Computed values

Task: estimate the HSE06 result for the (10-10) surface of Pb2CdSe3 in P-3m1 (3.6 Å film).
Answer: E_vac − E_CBM 3.63 eV

Task: estimate the AM05 result for the neutral point defect V_Zn (5-fold site) in Ca2Zn3GaGe4 in P-4m2, tetragonal (relative to the pure elements, supercell of 30 atoms) (remark: doubtful: it includes the strain energy of another functional's geometry).
Answer: energy of formation 0.43 eV

Task: estimate the PBEsol result for Zr6Al2P in P-62m, hexagonal.
Answer: single-crystal elastic constant C33 171.1 GPa, single-crystal elastic constant C44 61.62 GPa, Poisson's ratio (Voigt–Reuss–Hill average) 0.293, polycrystalline P-wave velocity 5.779 km/s, polycrystalline transverse sound velocity 3.125 km/s and Debye temperature from elastic constants 383.4 K

Task: estimate the r²SCAN result for a (110) film of VIr8 (about 11 Å thick ({100} on the underlying cubic axes)).
Answer: D(E) averaged from about 0.2 eV below to about 0.2 eV above EF 1.064 states/eV per atom

Q: What does MACE-MPA-0+D3(BJ) (machine-learned potential) give for the neutral point defect V_O in lead hafnate (PbHfO3) in R3m, rhombohedral (relative to the pure elements, supercell of 35 atoms)?
A: The energy of formation is 5.29 eV.

Q: What does LDA give for a (110) film of Cs2In2As2S (~12 Å thick, indexed on the ordered crystal's axes, outermost Cs replaced by K)?
A: The theoretical direct band gap is 1.071 eV.

Q: What does PBEsol give for Sc2SiGeO7 in P21, monoclinic?
A: The average volume per atom is 11.8 Å^3/atom.

Q: What does PBEsol give for the (010) surface of Rh5Sn in C2/m (7.8 Å film)?
A: The D(E) averaged from about 0.2 eV below to about 0.2 eV above EF is 1.655 states/eV per atom.

Q: What does r²SCAN give for Ba4PoI4 in C2/m, monoclinic?
A: The D(E) averaged from about 0.4 eV below to about 0.4 eV above EF is 0.459 states/eV per atom.

Q: What does HSE06 give for a (100)-oriented surface of Rb2KOCl in Cmcm, orthorhombic (thickness t = 8.2 Å)?
A: The ionization potential (IP) is 2.38 eV.

Q: What does WC give for WMoRuCo5 in Amm2, orthorhombic?
A: The D(E) averaged from about 0.4 eV below to about 0.4 eV above EF is 0.904 states/eV per atom.

Task: estimate the MS-PBEl result for Pd substituting for Au (site 2 of 4) in Au9AgIn2 in P4/mmm (1 in 18) (remark: doubtful: it includes the strain energy of another functional's geometry).
Answer: energy of substitution -0.75 eV

Q: What does HSE06 give for the point defect Pt_Ag in Mo6CoAg in Pm-3, cubic (site fraction 1/4) (remark: doubtful)?
A: The energy of substitution is -2.49 eV.

Task: estimate the M08-HX result for wurtz-stannite Ag2CdSiS4.
Answer: theoretical largest gap near EF 4.560 eV and theoretical electronic gap between occupied and empty levels 4.560 eV
In experiments on it, the band gap is 2.56 eV (powder, diffuse reflectance).

Q: What does HISS give for a (110) film of RbScO2 (~10 Å thick, indexed on the ordered crystal's axes, outermost Rb replaced by Cs)?
A: The theoretical energy gap is 4.38 eV.

Q: What does PBEsol give for the point defect S_Se (site 1 of 2) in Sc5SbSe4 in C2/m, monoclinic (site fraction 1/12)?
A: The energy of substitution is -0.56 eV.

Task: estimate the HSE06 result for GeSi7 in R-3m.
Answer: D(E) averaged from about 0.4 eV below to about 0.4 eV above EF 0.378 states/eV per atom

Q: What does r²SCAN give for Ru2Rh2Co in Immm, orthorhombic?
A: The D(E) averaged from about 0.4 eV below to about 0.4 eV above EF is 1.052 states/eV per atom, the spin polarization near EF is -6.29 % and the largest local spin magnetic moment μ_spin is 1.604 Bohr magnetons.

Q: What does r²SCAN give for hcp gold?
A: The a is 2.899 Å, the lattice constant c is 4.848 Å, the volumetric mass density is 18.54 g/cm^3, the average nearest-neighbor distance ⟨dNN⟩ is 2.899 Å and the shortest nearest-neighbor distance is 2.899 Å.
In experiments on it, a = 2.9, c = 4.88 Å (diffraction). In experiments on Au (Fm-3m), the density is 19.3 g/cm³ (pure).

Task: estimate the TASK result for Ru3Co2NiCu2 in C222, orthorhombic.
Answer: D(E) averaged from about 0.4 eV below to about 0.4 eV above EF 1.018 states/eV per atom, spin polarization near EF -25.67 % and largest local spin magnetic moment μ_spin 2.000 Bohr magnetons

Task: estimate the MS-B86bl result for a (11-20)-oriented surface of Hf4InGaN2 in P-6m2, hexagonal (thickness t = 8.0 Å) (remark: doubtful: it includes the strain energy of another functional's geometry).
Answer: γ_surf 1.88 J/m²

Q: What does PBEsol give for the neutral point defect C_i in SrCd2Ge2 in I4/mmm, tetragonal (relative to the pure elements, supercell of 25 atoms)?
A: The energy of formation is 2.88 eV.

Task: estimate the EAM (force field) result for a (101)-oriented surface of AuAg4 in I4/mmm, tetragonal (thickness t = 8.5 Å).
Answer: γ_surf 1.10 J/m²

Task: estimate the MS1 result for a neutral Pd-on-Ge antisite (site 1 of 3) in La2Pd3TiGe4 in P-4m2 (30-atom cell, from the pure elements) (remark: doubtful: it includes the strain energy of another functional's geometry).
Answer: energy of formation 0.72 eV